Crystal, Symmetry, Case, Theory, Remark, Result, experiment
orthorhombic VRuCoPt, "Pmmm, No. 47", -, TM, doubtful: it includes the strain energy of another functional's geometry, formation energy -0.29 eV per atom, -
hexagonal NaLaNiCuAs2, "P-6m2, No. 187", 2 + 2 superlattice, OFR2, -, density of states within about 0.4 eV of the Fermi level 0.526 states/eV per atom, -
rhombohedral Sc4CoZnGa2, "R-3m, No. 166", -, SevenNet-0 (machine-learned potential), -, shear modulus (Hill average) 19.57 GPa; Young's modulus (Hill average) 54.50 GPa; elastic constant C11 115.8 GPa; elastic constant C12 70.85 GPa; elastic constant C13 65.86 GPa; elastic constant C33 123.7 GPa, -
monoclinic NaLiLaBiSe4, "Pm, No. 6", 2 + 2 superlattice, PET-OMat-S (machine-learned potential), -, volume 26.9 Å³ per atom, -
tetragonal MnMoCo2Ni4, "P4/mmm, No. 123", 1 + 1 superlattice, PET-OMat-S (machine-learned potential), -, volume 11.5 Å³ per atom, -
tetragonal V5Pd, "P4/mmm, No. 123", -, SCAN, -, density of states within about 0.4 eV of the Fermi level 1.133 states/eV per atom, -
orthorhombic Hf2Sc4CuAu, "Pmmm, No. 47", 2 + 2 superlattice, DFT-PBEsol, -, volume 19.9 Å³ per atom, -
tetragonal ZrSnSe2S2, "P-4, No. 81", 2 + 2 superlattice, PET-OMat-S (machine-learned potential), -, volume 33.2 Å³ per atom, -
Ni2SnTe2, -, "sheet, two layers, turned 180°, Te over Te", rev-vdW-DF2, -, work function 5.06 eV, -
hexagonal SnAu, "P6/mmm, No. 191", 3 + 3 superlattice, DFT-PBEsol, -, volume 22.4 Å³ per atom, SnAu (P63/mmc): volume = 22.35 Å³/atom (diffraction)
monoclinic BaSr2TeS2, "Cc, No. 9", -, DFT-PBEsol, -, formation energy -1.99 eV per atom, -
LaAuIn3, I4mm, -, DFT-PBEsol, -, bulk modulus 74 GPa, -
trigonal MgZnO2, "P3m1, No. 156", 3 + 3 superlattice, DFT (LDA), -, volume 11.6 Å³ per atom, -
hexagonal CsMnBr3, "P63/mmc, No. 194", -, DFT-PBEsol, not the ground state, formation energy -1.34 eV per atom, -
MnRu2Sb, P4/mmm, -, DFT-PBEsol, -, formation energy 0.00 eV per atom, -
monoclinic Rh2SnSiS2, "P21, No. 4", 2 + 2 superlattice, SOGGA11, doubtful: it includes the strain energy of another functional's geometry, formation energy -0.55 eV per atom, -